DFT results

compound  space group  case  functional  remark  net magnetization [μB per atom]  observed
CoPd5  P-62m  +0.75% biaxial strain in the (10-10) plane  DFT-LDA  -  0.64  -
manganese thiogallate  I-4, #82  -3% (001) biaxial strain  r2SCAN meta-GGA  -  0.71  -
ZrFe2Ga  Fm-3m, #225  keeping the TiFe2Ga lattice  r2SCAN meta-GGA  doubtful: a control may not isolate what it is meant to, or may not be quite as described  0.23  -
Ni2In-type MnPtGa  -  -  HSE06 hybrid DFT  -  1.39  saturation moment per atom 0.8767 μB (Ni2In type, powder, 4 K, VSM magnetometry)
Ni2PtCo  P4/mmm, #123  -  SOGGA  -  0.91  -
Ba2OsBiO6  R-3, #148  -  AM05  not the ground state  0.30  -
nickel gallium sulfide  I-4, #82  -  GGA-PBEsol  -  0.28  -
YTiAg4  Cmmm, #65  keeping the YScAg4 lattice  HSE12s  doubtful: the cells may be in different spin or electronic states, so their differences needn't come from the stated change  0.30  -